Formula, Symmetry, Case, Theory, Remark, Result, experiment
ordered Hf0.5Ti0.5O2, No. 119, "(100) surface, 3.9-Å-thick slab", PET-OMat-S (machine-learned potential), -, surface energy σ 0.63 J m-2, -
ordered Hg0.5Zn0.5S, No. 160, "neutral sulfur-on-mercury antisite defect, periodic cell with 28 atoms", HSE06, -, theoretical maximum bandgap in the neighbourhood of the Fermi energy 1.140 eV; theoretical HOMO-LUMO gap 1.140 eV; total spin magnetic moment of the cell 2 μ_B; maximum spin magnetic moment on a single atom 0.544 μ_B, -
4H-tin disulfide, No. 186, "2D sheet, 3-layer slab", PBEsol+D3(BJ), -, theoretical band gap 0.94 eV, "bulk SnS2 (4-layer polytype, P63mc): band gap 2.22 eV (optical absorption)"
ordered Mg0.5Zn0.5Sn2O5, No. 38, "antimony incorporated on the tin sublattice (site 1 of 2), site fraction 1/12", PBE+D3(BJ), doubtful: it includes the strain energy of another functional's geometry, substitutional energy 1.47 eV, -
zinc-blende indium phosphide, -, "(110) surface, 4.2-Å-thick slab", PBE, -, avg. NN distance rNN 2.507 angstrom; height difference between the highest and lowest nuclei in the film 2.575 angstrom; smallest interatomic separation 2.507 angstrom, -
ordered GaTe0.5Se0.5, No. 8, -, GLLB-SC, -, me* 0.22 m₀, -
WZrHfN3, No. 44, -, PET-OMat-S (machine-learned potential), without LO-TO splitting, maximum zone-center phonon frequency (no LO-TO splitting) 588 cm-1, -
CrTa3Te8, -, 2D sheet, PW91, not the ground state; doubtful: it includes the strain energy of another functional's geometry, ΔHf -0.27 eV atom⁻¹, -
Ge2Sb2Se5, P-3m1, -, r2SCAN, doubtful: it includes the strain energy of another functional's geometry, ΔHf -0.21 eV atom⁻¹, -
Zr3CN, No. 161, "fluorine incorporated on the carbon sublattice, site fraction 1/6", SevenNet-l3i5 (machine-learned potential), -, substitutional energy -1.94 eV, -
MoW2Si6, No. 69, -, revPBE, -, theoretical band gap 0.00 eV, -
Hf3Ge2, No. 127, -, r²SCAN+D3(BJ)-ATM, -, electronic DOS in a window of about ±0.4 eV centered on the Fermi energy 0.573 states/eV per atom, -
Pt, Fm-3m, "(111) surface, 15.9 Å film", PBEsol, -, vacuum work function 5.80 eV, "work function 5.7 eV ((111) face, experimental)"
zinc-blende GaN, F-43m, "In substituting for Ga, 1 in 16", PBEsol, -, lattice parameter along the a axis 4.526 angstrom; mean dopant–neighbour distance over the 4 closest atoms 2.113 angstrom; volume change per atom 1.985 %, -
TaInS2Se2, No. 6, "2D sheet, 1 monolayer", PET-OMat-S+D3(BJ) (machine-learned potential), -, cleavage energy Ecl 0.38 J m-2, -
InScYN3, No. 156, "neutral scandium vacancy, 24-site supercell, all Δμ = 0 relative to the elemental phases", PBEsol, -, defect formation enthalpy ΔHf 9.43 eV, -